Volume: calculated and measured

### Ba2CaWO6 (I4/m)
| source | value | notes |
|---|---|---|
| DFT-LDA | 14.19 Å³/atom | calculated |
| DFT (PBEsol) | 14.6 Å³/atom | calculated |
| r2SCAN meta-GGA | 14.83 Å³/atom | calculated |
| DFT (PBE) | 15.18 Å³/atom | calculated |
| r2SCAN+rVV10 | 14.66 Å³/atom | calculated |
| expt. | 14.76 Å³/atom | diffraction |
| expt. | 14.81 Å³/atom | diffraction |

### (C6H10O4N2)Cl2 (P-1)
| source | value | notes |
|---|---|---|
| r2SCAN+rVV10 | 9.33 Å³/atom | calculated |
| expt. | 9.84 Å³/atom | 296 K, diffraction |

### chalcopyrite CuInSe2
| source | value | notes |
|---|---|---|
| DFT (PBE) | 25.42 Å³/atom | calculated |
| DFT-LDA | 23.64 Å³/atom | calculated |
| r2SCAN meta-GGA | 24.57 Å³/atom | calculated |
| HSE06 hybrid DFT | 24.88 Å³/atom | calculated |
| PBE0 | 24.81 Å³/atom | calculated |
| expt. | 24.30 Å³/atom | 293 K, diffraction |
| expt. | 24.26 Å³/atom | diffraction |

### HI3O8 (P21/c)
| source | value | notes |
|---|---|---|
| r2SCAN+D4 | 13.57 Å³/atom | calculated |
| r2SCAN+rVV10 | 13.34 Å³/atom | calculated |
| expt. | 13.78 Å³/atom | 299 K, diffraction |

### KSbP2Se6 (P21)
| source | value | notes |
|---|---|---|
| rev-vdW-DF2 | 27.18 Å³/atom | calculated |
| r2SCAN+rVV10 | 27.45 Å³/atom | calculated |
| expt. | 27.52 Å³/atom | diffraction |

### C6H7IN2S (P-1)
| source | value | notes |
|---|---|---|
| r2SCAN+rVV10 | 12.05 Å³/atom | calculated |
| expt. | 12.66 Å³/atom | 296 K, diffraction |

### C28H32O4S2 (P-1)
| source | value | notes |
|---|---|---|
| r2SCAN+rVV10 | 9.01 Å³/atom | calculated |
| expt. | 9.65 Å³/atom | 180 K, diffraction |

### Rb2Co2O3 (Pnma)
| source | value | notes |
|---|---|---|
| r2SCAN+U | 20.39 Å³/atom | calculated |
| expt. | 20.31 Å³/atom | diffraction |

### GdRu2SiC (Cmcm)
| source | value | notes |
|---|---|---|
| r2SCAN meta-GGA | 15.12 Å³/atom | calculated |
| PBE+U | 15.35 Å³/atom | calculated |
| DFT (PBE) | 15.3 Å³/atom | calculated |
| expt. | 15.17 Å³/atom | 293 K, diffraction |

### Ba2ZnO3 (C2/c)
| source | value | notes |
|---|---|---|
| rigid-ion Morse (force field) | 17.45 Å³/atom | calculated |
| r2SCAN+rVV10 | 17.14 Å³/atom | calculated |
| DFT (PBEsol) | 16.98 Å³/atom | calculated |
| HSE06 hybrid DFT | 17.45 Å³/atom | calculated |
| DFT (PBE) | 17.99 Å³/atom | calculated |
| expt. | 17.36 Å³/atom | diffraction |

### NaZn13 (Fm-3c)
| source | value | notes |
|---|---|---|
| SevenNet-l3i5 (machine-learned potential) | 16.57 Å³/atom | calculated |
| DFT (PBEsol) | 15.58 Å³/atom | calculated |
| r2SCAN meta-GGA | 15.68 Å³/atom | calculated |
| expt. | 16.55 Å³/atom | diffraction |

### YbPdSb (F-43m)
| source | value | notes |
|---|---|---|
| DFT (PBEsol) | 23.03 Å³/atom | calculated |
| SevenNet-l3i5 (machine-learned potential) | 24.26 Å³/atom | calculated |
| r2SCAN meta-GGA | 23.63 Å³/atom | calculated |
| HISS | 24.37 Å³/atom | calculated |
| HSE06 hybrid DFT | 24.38 Å³/atom | calculated |
| expt. | 22.42 Å³/atom | diffraction |
| expt. | 22.58 Å³/atom | diffraction |